Simulation summary

Compound; Symmetry; System; Method; Volume [Å³/atom]; lab value
barium orthostannate; #11; -; MACE-MPA-0 (machine-learned potential); 21; Ba2SnO4 (I4/mmm): volume 16.17 Å³/atom (diffraction)
KNaTiWN4; I-4; -; r2SCAN-L; 16; -
SrSi2; P63/mmc; -; r2SCAN+SOC; 23; SrSi2 (P4332): volume 23.04 Å³/atom (diffraction)
Y2Ni2Ga; #71; (001) in-plane biaxial strain of +1.5%; DFT-r2SCAN; 19; -
RaN2; #15; -; DFT-HSE06; 20; -
ordered ReS0.75Se1.25; #156; -; DFT (LDA); 18; -
D022 vanadium trialuminide; -; uniaxially strained by -0.8% along [100]; MACE-MPA-0 (machine-learned potential); 14; -
Cu3TaSe3Te; #160; -; TM; 22; -
ordered CdS0.6Te0.4; #119; uniaxially strained by -2.25% along [001]; rev-vdW-DF2; 30; -
Pb3SSe2; #12; -; SOGGA; 27; -
Ag2HgSnS2Se2; #42; -; rVV10; 28; -
SnPb4SeTe4; C2/m; +2% uniaxial strain along [001]; DFT-PBEsol; 32; -
Cu2CdIn2Se3S2; Cm; -; DFT (LDA); 23; -
La2FeZnO6; #148; 15 GPa; DFT-HSE06; 11; -
TeAsCl; #186; uniaxially strained by +1.2% along [1-100]; HSE06+D3; 27; -
Ti2AlN; #160; -; DFT-HSE06; 13; -